Compound & Symmetry & System & Functional & Remark & Result & observed \\
\hline
W₂NbTa₂C₅ & C2/m & - & r2SCAN & - & a 10.41 Å; lattice parameter b 3.127 Å; c lattice constant 7.665 Å; density 13.46 g/cm3; nearest-neighbor distance averaged over all atoms 2.179 Å; β angle of the conventional unit cell 119.2 deg & - \\
CoMnY₂O₆ & P-6m2 & biaxially strained by +2% in the (11-20) plane & PBEsol & not the ground state & a 3.542 Å; c lattice constant 11.50 Å; density 5.262 g/cm3; nearest-neighbor distance averaged over all atoms 1.969 Å; d_min(O–first shell) 1.858 Å; longest O bond length in the first coordination shell 2.027 Å & - \\
Fe₄Nd₂Ba₂O₁₁ & Cmmm & - & PBE+U & - & a 8.040 Å; lattice parameter b 15.72 Å; c lattice constant 3.945 Å & - \\
K2Na2OBr2 & I4/mmm & - & PBEsol & - & a 5.161 Å; c lattice constant 14.42 Å; density 2.594 g/cm3; nearest-neighbor distance averaged over all atoms 2.487 Å & - \\
2H-WSe2 & P63/mmc & -2% biaxial strain in the (0001) plane & PBE+D3(BJ) & - & a 3.215 Å; c lattice constant 12.89 Å; density 9.836 g/cm3; nearest-neighbor distance averaged over all atoms 2.525 Å; d_min(Se–first shell) 2.525 Å; longest Se bond length in the first coordination shell 2.525 Å & unstrained WSe2 (2H, P63/mmc): density = 9.35 g/cm³; unstrained WSe2 (P63/mmc): a = 3.277, c = 12.947 Å (X-ray diffraction) \\
Mo₃WS₂Te₆ & Imm2 & -2.25% [100] uniaxial strain & rev-vdW-DF2 & - & a 3.358 Å; lattice parameter b 27.82 Å; c lattice constant 5.981 Å; density 7.735 g/cm3; nearest-neighbor distance averaged over all atoms 2.617 Å; d_min(S–first shell) 2.432 Å & - \\
InSnAu₄ & R3 & at p = 8 GPa & r2SCAN & - & a 5.464 Å; c lattice constant 13.05 Å; density 15.08 g/cm3; nearest-neighbor distance averaged over all atoms 2.777 Å & - \\
Cu₄V₄NbP₄ & I4/m & - & PBE & - & a 9.824 Å; c lattice constant 3.458 Å & - \\
VScMg₂ & Pmmm & ferromagnetic & PBE & - & a 3.877 Å; lattice parameter b 4.434 Å; c lattice constant 4.813 Å; density 2.900 g/cm3; nearest-neighbor distance averaged over all atoms 2.945 Å & - \\
Fe6GaSn & P-6m2 & spins alternating (0001) planes & PBEsol & - & a 5.126 Å; c lattice constant 4.271 Å; density 8.942 g/cm3; nearest-neighbor distance averaged over all atoms 2.478 Å & - \\
NbHf₂O₆ & P-3m1 & +0.75% [1-100] uniaxial strain & PBEsol & - & a 3.543 Å; c lattice constant 8.675 Å; density 9.663 g/cm3; nearest-neighbor distance averaged over all atoms 2.157 Å; d_min(Nb–first shell) 2.150 Å; longest Nb bond length in the first coordination shell 2.160 Å & - \\
AlAg₂Co₂As & P3m1 & - & PBE & - & a 4.047 Å; c lattice constant 6.518 Å; density 7.822 g/cm3; nearest-neighbor distance averaged over all atoms 2.439 Å; d_min(Al–first shell) 2.343 Å; longest Al bond length in the first coordination shell 2.343 Å & - \\
WP₂ & C2/m & biaxially strained by -2% in the (100) plane & PBEsol & - & a 8.498 Å; lattice parameter b 3.086 Å; c lattice constant 7.304 Å; density 9.681 g/cm3; nearest-neighbor distance averaged over all atoms 2.367 Å; d_min(P–first shell) 2.186 Å & WP2 (alpha, monoclinic OsGe2-type, C2/m): a = 8.49, b = 3.162, c = 7.456 Å (single crystal, single-crystal X-ray diffraction, on the paper's own axes); unstrained WP2 (α, C2/m): density = 9.3 g/cm³ \\
Bi2O2Se & I4/mmm & +3.6% biaxial strain in the (110) plane & PBEsol & - & a 3.907 Å; c lattice constant 12.59 Å; density 9.154 g/cm3; nearest-neighbor distance averaged over all atoms 2.522 Å; d_min(O–first shell) 2.335 Å; longest O bond length in the first coordination shell 2.335 Å & unstrained Bi2O2Se (tetragonal layered, I4/mmm): a = 3.88, c = 12.16 Å \\
W₂InCuO₈ & C2/c & biaxially strained by -1% in the (001) plane & PBEsol & - & a 9.449 Å; lattice parameter b 11.52 Å; c lattice constant 5.020 Å; density 8.197 g/cm3; nearest-neighbor distance averaged over all atoms 1.899 Å; d_min(Cu–first shell) 2.049 Å & W2InCuO8 (C2/c): a = 9.658, b = 11.65, c = 4.986 Å (X-ray diffraction, on the paper's own axes) \\
SnMgO₂ & P4mm & - & rev-vdW-DF2 & - & a 3.930 Å; c lattice constant 13.64 Å; density 4.138 g/cm3; nearest-neighbor distance averaged over all atoms 2.102 Å & - \\